First-principles data

Formula, Symmetry, Method, Remark, Calculated band gap [eV], lab value
orthorhombic MgSiN2, -, HSE06, -, 5.53, "band gap 5.6 eV (wurtzite-type superstructure, orthorhombic, powder, X-ray absorption and emission spectroscopy)"
CdZn7Ta8O28, C2, r2SCANh, -, 4.71, -
Zn8In8SbP7S8, P1, HSE06, -, 1.40, -
trigonal ScTi2N2, P-3m1, r2SCAN, -, 0.00, -
monoclinic Ba3La4O9, Cc, DD-RSH-CAM with spin-orbit coupling, -, 6.19, -
rhombohedral La4Ti3O12, R-3, HSE06, -, 4.65, "band gap 3.95 eV (powder, diffuse reflectance onset)"
trigonal AgC2N3, P3121, DD-r2SCANH with spin-orbit coupling, -, 5.41, -
LaMg2ZnP3, P63/mmc, HSE06, -, 1.10, -
Ho2NiMnO6, P21/c, r2SCAN+U, 4f levels left out, 2.14, -
Cs2Se3, Cmc21, HSE06, -, 1.65, -
rhombohedral ordered NaBr0.5Cl0.5, R-3m, HSE06, -, 5.53, -
orthorhombic perovskite CaVO3, -, HSE06, -, 1.74, -
orthorhombic Ba2MgTe3, Pnma, HSE06, -, 2.24, -
Rb2PbO2, P-1, HSE06, -, 2.71, -
cubic MnRu16Si15, Fm-3m, r2SCAN, -, 0.00, -
rhombohedral SmGeO, R-3m, HSE06, 4f levels left out, 1.32, -